Simulation summary

crystal & symmetry & system & experimental value & functional & result \\
\hline
In2GaSb3 & I-4m2 & - & - & GGA-PBEsol & shear modulus (Hill average) 22.78 GPa; Young's modulus (Hill average) 58.51 GPa; elastic constant C11 78.64 GPa; elastic constant C12 21.83 GPa; elastic constant C13 34.88 GPa; elastic constant C33 66.19 GPa \\
orthorhombic FePtNi$_{2}$ & No. 51 & - & - & PET-OMat-S (machine-learned potential) & shear modulus (Hill average) 92.86 GPa; Young's modulus (Hill average) 236.2 GPa; Poisson's ratio (Hill average) 0.272; longitudinal speed of sound in a polycrystal 4.907 km/s; transverse speed of sound in a polycrystal 2.747 km/s; elastic Debye temperature 393.0 K \\
monoclinic BaSi$_{2}$O$_{5}$ (barium disilicate) & No. 12 & - & - & SevenNet-0+D3(BJ) (machine-learned potential) & shear modulus (Hill average) 73.08 GPa; Young's modulus (Hill average) 186.0 GPa; Poisson's ratio (Hill average) 0.273; longitudinal speed of sound in a polycrystal 6.822 km/s; transverse speed of sound in a polycrystal 3.814 km/s; elastic Debye temperature 563.3 K \\
orthorhombic ZrMnGa$_{2}$ & No. 65 & - & - & PET-OMat-S (machine-learned potential) & shear modulus (Hill average) 43.36 GPa; Young's modulus (Hill average) 113.8 GPa; Poisson's ratio (Hill average) 0.312; longitudinal speed of sound in a polycrystal 4.751 km/s; transverse speed of sound in a polycrystal 2.482 km/s; elastic Debye temperature 322.5 K \\
α-germanium & - & - & shear modulus 54.5 GPa (isotropic aggregate from single-crystal elastic constants), Young's modulus 131.6 GPa (isotropic aggregate from single-crystal elastic constants), C11 129.2 GPa (single crystal, 273 K, high purity), C12 48.26 GPa (diamond, single crystal, 298 K), C44 67.1 GPa (diamond structure), Poisson's ratio 0.26 (diamond, 300 K) & SevenNet-l3i5 (machine-learned potential) & shear modulus (Hill average) 26.85 GPa; Young's modulus (Hill average) 70.11 GPa; elastic constant C11 92.50 GPa; elastic constant C12 43.93 GPa; elastic constant C44 28.71 GPa; Poisson's ratio (Hill average) 0.306 \\
orthorhombic In$_{3}$P$_{2}$As & No. 44 & - & - & GGA-PBEsol & shear modulus (Hill average) 30.32 GPa; Young's modulus (Hill average) 78.34 GPa; Poisson's ratio (Hill average) 0.292; Vickers hardness (empirical estimate) 4.578 GPa; longitudinal speed of sound in a polycrystal 4.514 km/s \\
rhombohedral GaAlNP & No. 160 & - & - & PBEsol+D3(BJ) & shear modulus (Hill average) 57.00 GPa; Young's modulus (Hill average) 146.7 GPa; elastic constant C11 191.7 GPa; elastic constant C12 59.68 GPa; elastic constant C13 70.84 GPa; elastic constant C33 260.6 GPa \\
tetragonal MgAl$_{2}$HfO$_{6}$ & No. 123 & - & - & MACE-MPA-0 (machine-learned potential) & shear modulus (Hill average) 118.6 GPa; Young's modulus (Hill average) 296.8 GPa; elastic constant C11 348.1 GPa; elastic constant C12 118.8 GPa; elastic constant C13 120.2 GPa; elastic constant C33 376.9 GPa \\
tetragonal KGdSn$_{2}$O$_{6}$ & No. 123 & - & - & MACE-MPA-0 (machine-learned potential) & shear modulus (Hill average) 84.52 GPa; Young's modulus (Hill average) 213.8 GPa; elastic constant C11 276.9 GPa; elastic constant C12 73.27 GPa; elastic constant C13 90.62 GPa; elastic constant C33 305.1 GPa \\
cubic TaCo$_{2}$ & No. 227 & - & - & PET-OMat-S (machine-learned potential) & shear modulus (Hill average) 115.0 GPa; Young's modulus (Hill average) 292.6 GPa; elastic constant C11 341.6 GPa; elastic constant C12 149.2 GPa; elastic constant C44 129.7 GPa; Poisson's ratio (Hill average) 0.271 \\
trigonal In$_{5}$GaSe$_{5}$S & No. 156 & - & - & SevenNet-l3i5+D3(BJ) (machine-learned potential) & shear modulus (Hill average) 12.13 GPa; Young's modulus (Hill average) 32.02 GPa; elastic constant C11 64.87 GPa; elastic constant C12 32.74 GPa; elastic constant C13 12.19 GPa; elastic constant C33 39.63 GPa \\
CrMnSi2 & Pmn21 & - & - & PET-OMat-S (machine-learned potential) & shear modulus (Hill average) 79.55 GPa; Young's modulus (Hill average) 205.3 GPa \\
tetragonal HfZrGe$_{2}$O$_{8}$ & No. 82 & - & - & MACE-MPA-0 (machine-learned potential) & shear modulus (Hill average) 90.43 GPa; Young's modulus (Hill average) 237.3 GPa; elastic constant C11 388.7 GPa; elastic constant C12 148.2 GPa; elastic constant C13 135.1 GPa; elastic constant C33 297.1 GPa \\
monoclinic BaLa$_{2}$HfO$_{6}$ & No. 14 & - & - & MACE-MPA-0 (machine-learned potential) & shear modulus (Hill average) 49.27 GPa; Young's modulus (Hill average) 127.6 GPa; Poisson's ratio (Hill average) 0.295; longitudinal speed of sound in a polycrystal 4.994 km/s; transverse speed of sound in a polycrystal 2.692 km/s; elastic Debye temperature 349.0 K \\
wurtzite beryllium sulfide & No. 186 & - & - & LDA & shear modulus (Hill average) 69.64 GPa; Young's modulus (Hill average) 170.9 GPa; elastic constant C11 204.2 GPa; elastic constant C12 62.43 GPa; elastic constant C13 42.60 GPa \\
tetragonal BAlAs$_{2}$ & No. 115 & - & - & LDA & shear modulus (Hill average) 63.86 GPa; Young's modulus (Hill average) 157.2 GPa; elastic constant C11 191.6 GPa; elastic constant C12 26.10 GPa; elastic constant C13 63.21 GPa \\
orthorhombic TiWN$_{2}$ & No. 25 & - & - & r²SCAN & shear modulus (Hill average) 258.9 GPa; Young's modulus (Hill average) 622.5 GPa; Poisson's ratio (Hill average) 0.202; longitudinal speed of sound in a polycrystal 7.972 km/s; transverse speed of sound in a polycrystal 4.872 km/s; elastic Debye temperature 746.3 K \\
Li4CaZnSn2 & R-3m & - & - & MACE-MPA-0 (machine-learned potential) & shear modulus (Hill average) 10.17 GPa; Young's modulus (Hill average) 27.14 GPa; elastic constant C11 64.47 GPa; elastic constant C12 10.51 GPa; elastic constant C13 9.92 GPa; elastic constant C33 55.50 GPa \\
zinc-blende aluminum arsenide & No. 216 & - & shear modulus 42.4 GPa, Young's modulus 116 GPa, C11 119.9 GPa (zincblende), C12 57.2 GPa (zinc blende, 300 K), C44 59.9 GPa (zinc blende, 77 K) & GGA-PBEsol & shear modulus (Hill average) 39.80 GPa; Young's modulus (Hill average) 100.8 GPa; elastic constant C11 107.7 GPa; elastic constant C12 54.08 GPa; elastic constant C44 51.87 GPa \\
tetragonal MgMnSe$_{2}$ & No. 115 & - & - & GGA-PBE & shear modulus (Hill average) 14.96 GPa; Young's modulus (Hill average) 40.53 GPa; highest zone-centre vibration of the computed cell 279.5 cm⁻¹; largest spin moment on one atom 4.075 μB; Poisson's ratio (Hill average) 0.355; longitudinal speed of sound in a polycrystal 4.170 km/s \\
wurtzite cadmium telluride & No. 186 & - & CdTe (F-43m): shear modulus 14.2 GPa; CdTe (cubic, F-43m): Young's modulus 36.52 GPa & GGA-PBEsol & shear modulus (Hill average) 14.10 GPa; Young's modulus (Hill average) 38.05 GPa; elastic constant C11 61.84 GPa; elastic constant C12 34.69 GPa; elastic constant C13 28.18 GPa \\
InTe & P63/mmc & at 2 GPa & - & PBE+D4 & shear modulus (Hill average) 16.45 GPa; Young's modulus (Hill average) 42.92 GPa; elastic constant C11 63.32 GPa; elastic constant C12 26.09 GPa; elastic constant C13 21.96 GPa \\
hexagonal CdS (cadmium sulfide) & No. 186 & same cell size and shape as HgS & unstrained CdS (P63mc): C12 50.4 GPa (single crystal, 298 K), C13 51 GPa; unstrained CdS (hexagonal, P63mc): shear modulus 15 GPa (polycrystal, 293 K), Young's modulus 42 GPa (polycrystal, 293 K), C11 87 GPa (single crystal, 298 K); unstrained CdS (hexagonal, class 6mm, P63mc): C33 93.8 GPa & PET-OMat-S (machine-learned potential) & shear modulus (Hill average) 18.03 GPa; Young's modulus (Hill average) 47.85 GPa; elastic constant C11 71.21 GPa; elastic constant C12 36.79 GPa; elastic constant C13 29.67 GPa; elastic constant C33 79.63 GPa \\
HgZn3S2Se2 & Cm & - & - & Stillinger-Weber (force field) & shear modulus (Hill average) 27.80 GPa; Young's modulus (Hill average) 73.98 GPa; Poisson's ratio (Hill average) 0.331; longitudinal speed of sound in a polycrystal 4.392 km/s; transverse speed of sound in a polycrystal 2.210 km/s; elastic Debye temperature 261.1 K \\
diamond cubic silicon & No. 227 & - & shear modulus 68.9 GPa, Young's modulus 163 GPa (single crystal, listed for {111} crack plane), C11 165.6 GPa (cubic, single crystal), C12 63.9 GPa (diamond, 300 K), C44 80 GPa (cubic, single crystal, 298 K, adiabatic), Poisson's ratio 0.23 (polycrystal) & SevenNet-l3i5 (machine-learned potential) & shear modulus (Hill average) 48.17 GPa; Young's modulus (Hill average) 123.1 GPa; elastic constant C11 141.9 GPa; elastic constant C12 67.77 GPa; elastic constant C44 57.40 GPa; Poisson's ratio (Hill average) 0.278 \\
trigonal Zn$_{2}$PCl & No. 156 & - & - & PET-OMat-S (machine-learned potential) & shear modulus (Hill average) 7.38 GPa; Young's modulus (Hill average) 20.01 GPa; elastic constant C11 76.36 GPa; elastic constant C12 52.91 GPa; elastic constant C13 5.57 GPa; elastic constant C33 14.75 GPa \\
Pt2NCl & P-4m2 & - & - & PET-OMat-S (machine-learned potential) & shear modulus (Hill average) 23.65 GPa; Young's modulus (Hill average) 66.60 GPa; elastic constant C11 173.4 GPa; elastic constant C12 61.23 GPa; elastic constant C13 108.1 GPa; elastic constant C33 224.1 GPa \\
monoclinic ScGa$_{2}$Al$_{3}$N$_{6}$ & No. 8 & - & - & PET-OMat-S (machine-learned potential) & shear modulus (Hill average) 90.50 GPa; Young's modulus (Hill average) 230.7 GPa; Poisson's ratio (Hill average) 0.275; longitudinal speed of sound in a polycrystal 8.368 km/s; transverse speed of sound in a polycrystal 4.664 km/s; elastic Debye temperature 682.6 K \\
Cd3ZnS3Se & Imm2 & - & - & Stillinger-Weber (force field) & shear modulus (Hill average) 38.01 GPa; Young's modulus (Hill average) 95.30 GPa; highest zone-centre vibration of the computed cell 414.1 cm⁻¹; energy relative to the R3m order 1.136 meV/atom \\
pyrite-type SnO2 & Pa-3 & - & SnO2 (P42/mnm): shear modulus 98 GPa (polycrystal, ultrasonic), Young's modulus 263 GPa (298 K), Poisson's ratio 0.291 (polycrystal, 293 K); SnO2 (cassiterite, P42/mnm): transverse speed of sound 3.4 km/s (mean value for mineral); SnO2 (rutile, P42/mnm): longitudinal speed of sound 7.02 km/s & PET-OMat-S+D3(BJ) (machine-learned potential) & shear modulus (Hill average) 102.4 GPa; Young's modulus (Hill average) 262.3 GPa; energy relative to the rutile structure 75.45 meV/atom; Poisson's ratio (Hill average) 0.281; longitudinal speed of sound in a polycrystal 6.766 km/s; transverse speed of sound in a polycrystal 3.733 km/s \\
Ga2AsSb & P3m1 & - & - & r²SCAN & shear modulus (Hill average) 37.56 GPa; Young's modulus (Hill average) 93.08 GPa; elastic constant C11 113.5 GPa; elastic constant C12 37.44 GPa; elastic constant C13 24.50 GPa; elastic constant C33 135.5 GPa \\
rhombohedral BaAg$_{2}$In & No. 166 & - & - & PET-OMat-S (machine-learned potential) & shear modulus (Hill average) 12.12 GPa; Young's modulus (Hill average) 32.85 GPa; elastic constant C11 69.18 GPa; elastic constant C12 39.93 GPa; elastic constant C13 25.32 GPa; elastic constant C33 41.42 GPa \\